{"compound": "Hf4Ag3PdCu4", "space_group": "#65", "method": "DFT-PBEsol", "bulk modulus [GPa]": 149}
{"compound": "ScTi2Fe3", "space_group": "#123", "method": "SevenNet-l3i5 (machine-learned potential)", "bulk modulus [GPa]": 150}
{"compound": "PuIn2", "space_group": "#227", "method": "DFT-r2SCAN", "bulk modulus [GPa]": 62}
{"compound": "Pb4GeTe5", "space_group": "#166", "method": "PET-OMat-S (machine-learned potential)", "bulk modulus [GPa]": 38}
{"compound": "AlPO4", "space_group": "#63", "method": "SevenNet-l3i5+D3(BJ) (machine-learned potential)", "bulk modulus [GPa]": 124, "observed": "bulk modulus 118 GPa"}
{"compound": "YInTi2O7", "space_group": "#74", "method": "DFT-PBEsol", "bulk modulus [GPa]": 195}
{"compound": "ScHfPt4Si2", "space_group": "#38", "method": "SevenNet-0 (machine-learned potential)", "bulk modulus [GPa]": 190}
{"compound": "Li3VS3Te", "space_group": "#160", "method": "DFT-PBEsol", "bulk modulus [GPa]": 11}
{"compound": "MnCo2In", "space_group": "#225", "system": "on the lattice of MnCo2Al", "method": "DFT-PBEsol", "bulk modulus [GPa]": 340}
{"compound": "Ni4Al", "space_group": "#87", "method": "EAM (force field)", "bulk modulus [GPa]": 129}
{"compound": "Ta2Co9Ni", "space_group": "P4/mmm", "method": "DFT-PBEsol", "bulk modulus [GPa]": 247}
{"compound": "BaRhRuSn2", "space_group": "#129", "method": "SevenNet-l3i5 (machine-learned potential)", "bulk modulus [GPa]": 83}
{"compound": "C21H12OSe2", "space_group": "#13", "method": "rVV10", "bulk modulus [GPa]": 14}
{"compound": "WRu8", "space_group": "I4/mmm", "method": "PET-OMat-S (machine-learned potential)", "bulk modulus [GPa]": 288}
{"compound": "ZrPtAl", "space_group": "#189", "method": "DFT-PBEsol", "bulk modulus [GPa]": 168}
{"compound": "LuLiSn2", "space_group": "#129", "system": "on the lattice of LuZnSn2", "method": "PET-OMAD-S (machine-learned potential)", "bulk modulus [GPa]": 57}
{"compound": "MgLuCu2", "space_group": "#38", "method": "DFT-PBEsol", "bulk modulus [GPa]": 75}
{"compound": "InGa2AlAs4", "space_group": "I-4", "method": "DFT-r2SCAN", "bulk modulus [GPa]": 70}
{"compound": "CuCd2GaS4", "space_group": "#31", "method": "PET-OMat-S (machine-learned potential)", "bulk modulus [GPa]": 61}
{"compound": "VMoPd8", "space_group": "#83", "method": "DFT-r2SCAN", "bulk modulus [GPa]": 210}
{"compound": "FeSbP", "space_group": "#31", "system": "on the lattice of RuSbP", "method": "SevenNet-l3i5 (machine-learned potential)", "bulk modulus [GPa]": 50}
{"compound": "Pt2NiAl4", "space_group": "#166", "method": "PET-OMat-S (machine-learned potential)", "bulk modulus [GPa]": 147}
{"compound": "Ta5Mo", "space_group": "#164", "method": "EAM (force field)", "bulk modulus [GPa]": 203}
{"compound": "Ga2Al4AsP5", "space_group": "#156", "method": "PET-OMAD-S (machine-learned potential)", "bulk modulus [GPa]": 78}
{"compound": "Cs2RuF6", "space_group": "P-3m1", "method": "BLYP", "bulk modulus [GPa]": 21}
{"compound": "Li2HgGeS2Se2", "space_group": "#42", "method": "DFT-r2SCAN", "bulk modulus [GPa]": 39}
{"compound": "Li4SrAs2", "space_group": "#166", "method": "PET-MAD-S 1.6 (machine-learned potential)", "bulk modulus [GPa]": 39}
{"compound": "ScHfPd4Si2", "space_group": "#38", "method": "DFT-r2SCAN", "bulk modulus [GPa]": 169}
{"compound": "Ta3Al", "space_group": "#123", "method": "MACE-MPA-0 (machine-learned potential)", "bulk modulus [GPa]": 183}
{"compound": "RbLiHgTe2", "space_group": "#119", "method": "DFT-PBEsol", "bulk modulus [GPa]": 21}
{"compound": "TaIr2Co", "space_group": "#38", "system": "on the lattice of MoIr2Co", "method": "MACE-MPA-0 (machine-learned potential)", "bulk modulus [GPa]": 398}
{"compound": "NpP", "space_group": "#225", "method": "DFT-PBEsol", "bulk modulus [GPa]": 102}